DFT results

1. Cu2In2S3Se in C2: GGA-PBE bulk modulus 60 GPa
2. ordered Si$_{0.5}$Sn$_{0.5}$ in Imm2: SevenNet-0 (machine-learned potential) bulk modulus 54 GPa
3. ordered GaP$_{0.5}$As$_{0.5}$ in R3m: GFN1-xTB (tight binding) bulk modulus 62 GPa
4. AlIn$_{2}$As$_{2}$Sb in P3m1: PET-MAD-S 1.6 (machine-learned potential) bulk modulus 54 GPa
5. MoPN$_{3}$ in Amm2: PET-OMAD-S (machine-learned potential) bulk modulus 201 GPa
6. YAl3 in Pm-3m, on the lattice of YPt3: vdW-DF-cx bulk modulus 128 GPa
7. cesium lithium gallium chloride (Cs$_{2}$LiGaCl$_{6}$) in Fm$\bar{3}$m: GGA-PBE bulk modulus 20 GPa
8. Ti$_{4}$C$_{3}$N in Pm$\bar{3}$m: PET-OMAD-S (machine-learned potential) bulk modulus 262 GPa
9. ordered Ga$_{0.5}$Al$_{0.5}$P in P$\bar{4}$m2: GGA-PBE bulk modulus 77 GPa
10. MoAlB3 in Cm: SevenNet-0 (machine-learned potential) bulk modulus 204 GPa
11. B1 indium(III) nitride: GGA-PBE bulk modulus 154 GPa [expt.: bulk modulus 163 GPa (rock-salt, high-pressure phase, zero-pressure value, energy-dispersive XRD)]
12. Ga$_{4}$TeSe$_{2}$S in P3m1: PBE+D3(BJ) bulk modulus 31 GPa
13. InGaAlSb3 in P3m1: PET-OMat-S (machine-learned potential) bulk modulus 42 GPa
14. intermetallic In₂AlBi₃ in P3m1: LDA bulk modulus 42 GPa
15. RuFe intermetallic in Pm$\bar{3}$m: LDA bulk modulus 278 GPa
16. Zn2SnGeO6 in R3: rigid-ion Morse (force field) bulk modulus 165 GPa
17. gallium aluminum antimonide (Ga$_{2}$AlSb$_{3}$) in I$\bar{4}$m2: MACE-MPA-0 (machine-learned potential) bulk modulus 50 GPa
18. vacancy-ordered double perovskite rubidium hafnium chloride: PET-OMat-S+D3(BJ) (machine-learned potential) bulk modulus 14 GPa
19. Al$_{3}$Ga$_{4}$P$_{3}$As$_{4}$ in R3m: PET-MAD-S 1.6 (machine-learned potential) bulk modulus 71 GPa
20. AlNbO$_{4}$ (aluminium niobate) in P2$_{1}$/c: SevenNet-0 (machine-learned potential) bulk modulus 253 GPa
21. hafnium titanium tantalum silicide (HfTiTa$_{2}$Si$_{8}$) in Pm: PET-OMAD-S (machine-learned potential) bulk modulus 148 GPa
22. B$_{6}$AsSb$_{5}$ in P3m1: LDA bulk modulus 115 GPa
23. Zr$_{2}$MgN$_{3}$Br in P4/mmm: r²SCAN bulk modulus 148 GPa
24. Ge3N4 in I-43d: GGA-PBEsol bulk modulus 190 GPa [expt.: Ge3N4 (Fd-3m): bulk modulus 295 GPa (powder, high-pressure equation of state)]
25. Ti2Ru4PtAl3 in R3m: PET-OMat-S (machine-learned potential) bulk modulus 204 GPa
26. ZnMgPI in P3m1: SevenNet-0 (machine-learned potential) bulk modulus 30 GPa
27. Sn$_{4}$GeS$_{5}$Se$_{5}$ in P3m1: PET-OMat-S+D3(BJ) (machine-learned potential) bulk modulus 36 GPa
28. Rh$_{2}$AuAg intermetallic in P2/m: MACE-MPA-0 (machine-learned potential) bulk modulus 165 GPa
29. PrRh₃C₂ (praseodymium rhodium carbide) in P6/mmm: PET-OMat-S (machine-learned potential) bulk modulus 212 GPa
30. Cd3HgS4 in P-43m: LDA bulk modulus 65 GPa
31. CdZnSSe in Pmm2: Stillinger-Weber (force field) bulk modulus 69 GPa
32. CaMg2Sb2 in P-3m1, on the lattice of CaMg2Bi2: SevenNet-l3i5+D3(BJ) (machine-learned potential) bulk modulus 34 GPa